We ran PET-OMAD-S+D3(BJ) (machine-learned potential) on InSbSeTe$_2$ (space group P2$_1$/m) and found that its enthalpy of formation is -0.3 eV per atom.

We ran PBEsol+D3(BJ) on α-cristobalite-like carbon dioxide (space group P4$_1$2$_1$2) and found that its computed E$_g$ (direct) is 6.510 eV.

When cubic BaTiO3 (space group Pm-3m) (+3% biaxial strain in the (110) plane) is calculated with GW (G₀W₀@PBE), the computed E$_g$ is 2.7 eV. Experimentally, unstrained BaTiO3 (Pm-3m) has a band gap of 3.41 eV (thermal gap from high-temperature equilibrium conductivity (above 600 C), conductivity minimum vs PO2).

When nickel (Ni) (space group Fm$\bar{3}$m) (at 12 GPa) is calculated with SevenNet-0 (machine-learned potential), the average volume per atom is 10 Å³/atom. In experiments on Ni (Fm-3m) at ambient pressure, the volume is 10.94 Å³/atom (293 K, diffraction).

When GeHg$_2$Se$_4$ (space group I$\bar{4}$) (+1.5% biaxial strain in the (100) plane) is calculated with GGA-PBEsol, the average volume per atom is 26 Å³/atom. Measurements on unstrained GeHg2Se4 (I-4) find a volume of 25.93 Å³/atom (diffraction).

We ran PET-MAD-S 1.6 (machine-learned potential) on PdPtSi (space group F$\bar{4}$3m) (+1.5% uniaxial strain along [001]) and found that its energy relative to the unstrained structure is 1.205 meV per atom and its uniaxial stress σ (positive in tension) is 1.550 GPa.

When PbSiGe2 (space group Pmm2) (+1.5% uniaxial strain along [100]) is calculated with GGA-PBE, the a-axis lattice constant is 4.265 angstrom, the unit cell dimension b is 4.245 angstrom, the unit-cell parameter c is 6.055 angstrom, the theoretical density is 5.764 g/cm3, the avg. NN distance r$_{NN}$ is 2.559 angstrom and the shortest Pb–neighbor distance in the first coordination shell is 2.679 angstrom.

When an atomically thin sheet of cadmium diiodide (CdI$_2$) is calculated with r²SCAN, the VBM depth below vacuum is 6.7 eV.

When KLaO$_6$Zr$_2$ (space group Pmma) (+1.5% biaxial strain in the (001) plane) is calculated with GGA-PBE, the a-axis lattice constant is 5.927 angstrom, the unit cell dimension b is 8.462 angstrom, the unit-cell parameter c is 5.779 angstrom, the theoretical density is 5.230 g/cm3, the avg. NN distance r$_{NN}$ is 2.197 angstrom and the shortest O–neighbor distance in the first coordination shell is 2.067 angstrom.

When C$_5$Ti$_8$ (space group R$\bar{3}$m) (+0.75% uniaxial strain along [0001]) is calculated with PET-OMAD-S (machine-learned potential), the average volume per atom is 12 Å³/atom.

We ran PBEsol+D3(BJ) on cadmium diarsenide (CdAs$_2$) (space group I4$_1$22) (-1% biaxial strain in the (001) plane) and found that its average volume per atom is 23 Å³/atom.

When NiAs-type molybdenum mononitride (+4.5% shear strain between [1-100] and [11-20]) is calculated with GGA-PBEsol, the avg. NN distance r$_{NN}$ is 2.151 angstrom, the shortest N–neighbor distance in the first coordination shell is 2.151 angstrom and the longest center-to-vertex distance in the N coordination polyhedron is 2.163 angstrom.

We ran revPBE on Sc2BN3 (space group P3m1) and found that its computed E$_g$ (direct) is 2.137 eV.

We ran GGA-PBEsol on cadmium diphosphide (CdP$_2$) (space group I4$_1$22) (+3% shear strain between [110] and [001]) and found that its effective mass of electrons is 0.30 m_e.

When ordered InP$_{0.5}$As$_{0.5}$ (space group P$\bar{4}$m2) is calculated with GGA-PBE, the frequency of the lowest Γ-point optical mode (negative values denote imaginary frequencies) is 57.36 cm-1.

We ran r²SCAN on H12CuPbN2O6 (space group P-1) and found that its highest spin magnetic moment among all atomic sites is 0.654 Bohr magnetons.